Calculated properties

## InGaS₂, 2D sheet
PBE+D3 results
remark: doubtful
electron affinity (EA): 4.6 eV

## Na₃LiCl₃I [R3m], ε_biax = +2% in the (0001) plane
DFT (LDA) results
theoretical smallest direct gap: 2.867 eV

## FePdSi₄ [R3̄m]
DFT-PBEsol results
cell volume per atom: 14 Å3/atom

## Pb₂GeSiO₈ [C2/m]
DFT-PBEsol results
theoretical VBM–CBM gap: 0.2 eV

## TaNbAl₆ [C2/m], external pressure of 8 GPa
DFT-PBEsol results
length of lattice vector a: 9.180 Å
b lattice parameter: 3.761 Å
lattice parameter c: 7.521 Å
density ρ: 6.110 g/cm3
nearest-neighbor distance averaged over all atoms: 2.657 Å
d_min(Al–first shell): 2.656 Å

## TaTi2VSi4 [Pmmm]
WC results
average DOS within approximately ±0.2 eV of the Fermi level: 0.547 states/eV per atom

## HfTi5C3N3 [Cm]
GFN1-xTB (tight binding) results
frequency of the lowest Γ-point optical mode (negative values denote imaginary frequencies): 121.7 cm-1

## L12 SnNi₃ [Pm3̄m]
DFT (LDA) results
theoretical VBM–CBM gap: 0.0 eV
experiment: SnNi3 (P63/mmc): band gap 0 eV (a metal, no gap)

## GeSb₂SeTe₃, 2D sheet, uniaxial strain ε_yy = +2.4%, y in-plane and ⊥ shortest lattice vector
DFT (LDA) results
remark: doubtful
IP: 5.8 eV

## D023 zirconium trialuminide [I4/mmm]
DFT (r2SCAN) results
length of lattice vector a: 3.998 Å
lattice parameter c: 17.21 Å
density ρ: 4.156 g/cm3
nearest-neighbor distance averaged over all atoms: 2.828 Å
d_min(Al–first shell): 2.827 Å
maximum first-shell Al–neighbour separation r_max: 3.015 Å
experiment: a = 4.011, c = 17.32 Å (ZrAl3 type (DO23)), density 4.1 g/cm³ (tetragonal)

## rock-salt SnTe [Fm-3m], -1.5% biaxial strain in the (001) plane
SevenNet-0 (machine-learned potential) results
cell volume per atom: 32 Å3/atom
experiment: unstrained SnTe (Fm-3m): volume 31.55 Å³/atom (diffraction)

## B₂NP [Pmm2]
PBE+D3(BJ) results
cell volume per atom: 12 Å3/atom

## ScV2N2Br [P-6m2], +4.5% uniaxial strain along [1-100]
DFT-PBEsol results
length of lattice vector a: 3.168 Å
lattice parameter c: 9.206 Å
density ρ: 5.427 g/cm3
nearest-neighbor distance averaged over all atoms: 2.086 Å
d_min(V–first shell): 1.974 Å
maximum first-shell V–neighbour separation r_max: 2.021 Å

## SrAl₂HfO₆ [P4/mmm]
DFT-PBE results
CBM effective mass: 0.56 mₑ

## La2TlAlO6 [P4/mmm]
DFT-PBE results
formation enthalpy: -2.3 eV/atom

## Ni₂AlSb [P4mm]
DFT-PBEsol results
average DOS within approximately ±0.2 eV of the Fermi level: 0.425 states/eV per atom
mean carrier speed at the Fermi energy: 4.875 10⁵ m/s

## HfPtS₄ [P2/m]
rVV10 results
frequency of the lowest Γ-point optical mode (negative values denote imaginary frequencies): -69.35 cm-1

## YScN₂ [C2/m], R3̄m atomic arrangement
PET-OMat-S (machine-learned potential) results
configurational energy (C2/m ordering taken as zero): -5.969 meV per atom

## BiSb5Se9, sheet, +2.4% uniaxial strain in its plane, at right angles to a shortest lattice vector, other dimensions held
DFT-PBEsol results
E(ε) − E(0): 3.394 meV per atom
uniaxial stress (tension positive): 1.627 N/m

## Sb2WSe6 [Aea2]
PET-OMAD-S (machine-learned potential) results
cell volume per atom: 26 Å3/atom

## zinc-blende ZnS [F-43m], +1.5% biaxial strain in the (001) plane
DFT-PBE results
E(ε) − E(0): 1.726 meV per atom
average in-plane normal stress (+ tensile, − compressive): 1.229 GPa

## TiNb₂N₃ [I4/mmm]
DFT (LDA) results
remark: doubtful: it includes the strain energy of another functional's geometry
formation enthalpy: -1.7 eV/atom

## VPtTe₄ [P2/m], [100] axis strained uniaxially by -2.4%
DFT (LDA) results
average DOS within approximately ±0.2 eV of the Fermi level: 0.695 states/eV per atom
spin polarization near E_F: 45.28 %
highest spin moment of any atom: 1.431 Bohr magnetons

## Sn₂GeSi₃N₈ [Pm]
PET-OMat-S (machine-learned potential) results
remark: without LO-TO splitting
highest optical phonon frequency at Γ: 977 cm-1

## α-platinum(IV) oxide [P3̄m1]
DFT (LDA) results
frequency of the lowest Γ-point optical mode (negative values denote imaginary frequencies): 526.1 cm-1

## LiAlPtSn [F-43m]
MACE-MPA-0 (machine-learned potential) results
modulus of rigidity (Hill average): 9.02 GPa
Hill Young's modulus E_H: 26.16 GPa
C11: 92.55 GPa
C12: 84.85 GPa
C44: 15.76 GPa
ν_H: 0.450

## Be₁₂Zr [I4/mmm]
DFT-PBEsol results
remark: doubtful: the k-mesh, or the interpolation on it, may be too coarse
length of lattice vector a: 7.489 Å
lattice parameter c: 4.183 Å

## InGaSSe, 2D sheet
PBE+D4 results
electron affinity (EA): 4.4 eV

## W₂CuAl₅ [P4/mmm]
DFT-PBEsol results
average DOS within approximately ±0.2 eV of the Fermi level: 0.125 states/eV per atom

## NaCl-type silver(I) chloride, NaCl-type starting structure
WC results
cell volume per atom: 20 Å3/atom
experiment: volume 21.33 Å³/atom (diffraction)

## Sc2Fe17C3 [R-3m], +2.4% uniaxial strain along [0001]
revPBE results
average DOS within approximately ±0.4 eV of the Fermi level: 0.968 states/eV per atom
spin polarization near E_F: -7.62 %
highest spin moment of any atom: 2.428 Bohr magnetons

## La2MnNiO6 [Fm-3m]
DFT (r2SCAN) results
magnetic moment: 0.5 μB per atom
experiment: La2MnNiO6 (P21/c): saturation moment per atom 0.424 μB (polycrystal, magnetisation at 5 K and 5 T)